At the DFT-LDA level, Zr$_3$S$_4$Te$_2$ (P$\bar{3}$m1, No. 164) ((0001)-plane biaxial strain: -1%) shows a volume of 23 Å³ per atom.
At the BEEF-vdW level, Ga$_3$NPAs (Cm, No. 8) shows a volume of 18 Å³ per atom.
According to MACE-MPA-0 (machine-learned potential), SrLuPt$_2$Ga$_2$ (P$\bar{3}$m1, No. 164) has a volume of 22 Å³ per atom.
According to HSE06+D3(BJ), Mo$_2$S$_3$Te (Pm, No. 6) has a volume of 18 Å³ per atom.
According to r2SCAN+D4, CuBC$_4$N$_4$ (copper(I) tetracyanoborate) (P$\bar{4}$3m, No. 215) (-4.5% uniaxial strain parallel to [001]) has a volume of 15 Å³ per atom.
At the DFT-LDA level, GaAl$_4$As$_3$N$_2$ (R3m, No. 160) shows a volume of 17 Å³ per atom.
According to GGA-PBEsol, PbSnSeTe (P2/m, No. 10) has a volume of 30 Å³ per atom.
According to PET-MAD-S 1.6 (machine-learned potential), LiHfRhGe (F$\bar{4}$3m, No. 216) has a volume of 15 Å³ per atom.
According to r²SCAN, GeSi$_5$ (I$\bar{4}$m2, No. 119) (-1% uniaxial strain parallel to [110]) has a volume of 20 Å³ per atom.
At the GGA-PBEsol level, SrNbNO$_2$ (Ima2, No. 46) shows a volume of 13 Å³ per atom.
According to GGA-PBEsol, chalcopyrite magnesium germanium diphosphide ((100)-plane biaxial strain: +1%) has a volume of 22 Å³ per atom.
At the HSE level, Ti$_3$Mo$_3$Ge$_2$Si (P$\bar{6}$2m, No. 189) (-2% uniaxial strain parallel to [0001]) shows a volume of 15 Å³ per atom.
According to r²SCAN, CuAgV2O6 (R3) has a volume of 11 Å³ per atom.
At the r²SCAN level, WAs$_2$ (tungsten diarsenide) (C2/m, No. 12) ((001)-plane biaxial strain: -1%) shows a volume of 17 Å³ per atom.
According to GGA-PBEsol, Ga$_5$N$_2$As$_2$Sb (R3m, No. 160) ((0001)-plane biaxial strain: +1%) has a volume of 19 Å³ per atom.
At the PET-MAD-S 1.6 (machine-learned potential) level, ZrV$_2$C$_2$ (Immm, No. 71) shows a volume of 13 Å³ per atom.
At the SCAN+rVV10 level, FrRbK$_2$OCl$_2$ (I4mm, No. 107) shows a volume of 32 Å³ per atom.
According to DFT-LDA, NbRuIrCu (Pmmm, No. 47) has a volume of 14 Å³ per atom.
According to GGA-PBEsol, La$_4$PAsSb$_2$ (P2/m, No. 10) (+0.5% uniaxial strain parallel to [001]) has a volume of 30 Å³ per atom.
At the r2SCAN+D3(BJ)-ATM level, Ta$_2$Se$_5$ (C2/c, No. 15) shows a volume of 24 Å³ per atom.
At the r²SCAN level, Ti$_2$MoRu (P4/mmm, No. 123) shows a volume of 15 Å³ per atom.
According to PET-OMat-S+D3(BJ) (machine-learned potential), Sb6S3Se2Te4 (Cm) (at 1.5 GPa) has a volume of 27 Å³ per atom.
According to rigid-ion Morse (force field), ilmenite-type magnesium metagermanate (R$\bar{3}$, No. 148) (-1% uniaxial strain parallel to [0001]) has a volume of 10 Å³ per atom. When unstrained MgGeO3 (R-3) is measured, the volume is 9.67 Å³/atom (diffraction).
According to MACE-MPA-0 (machine-learned potential), C54 TiSi2 (Fddd) (+2% biaxial strain in the (010) plane) has a volume of 14 Å³ per atom. As measured, unstrained TiSi2 (Fddd) has a volume of 14.14 Å³/atom (diffraction).
According to DFT-LDA, TaS (tantalum monosulfide) (P6$_3$/mmc, No. 194) has a volume of 15 Å³ per atom.
At the vdW-DF level, rock-salt stannous selenide shows a volume of 31 Å³ per atom. Experimentally, SnSe (Fm-3m) has a volume of 27.27 Å³/atom (diffraction).
According to GGA-PBEsol, Sc$_2$Se$_3$ (scandium sesquiselenide) (R$\bar{3}$, No. 148) has a volume of 24 Å³ per atom.
According to GGA-PBEsol, LiAgRuH$_6$ (P$\bar{6}$m2, No. 187) has a volume of 10 Å³ per atom.
At the SevenNet-0 (machine-learned potential) level, BaInGe (C2/m, No. 12) shows a volume of 31 Å³ per atom.
At the r²SCAN level, KAgC$_2$ (P4/mmm, No. 123) ((110)-plane biaxial strain: -0.75%) shows a volume of 24 Å³ per atom.
At the DFT-LDA level, CuNiSn4 (R-3m) shows a volume of 20 Å³ per atom.
At the DFT-LDA level, wurtzite MgTe (P63mc) shows a volume of 33 Å³ per atom. Measurements on MgTe (P63mc) find a volume of 33.00 Å³/atom (diffraction).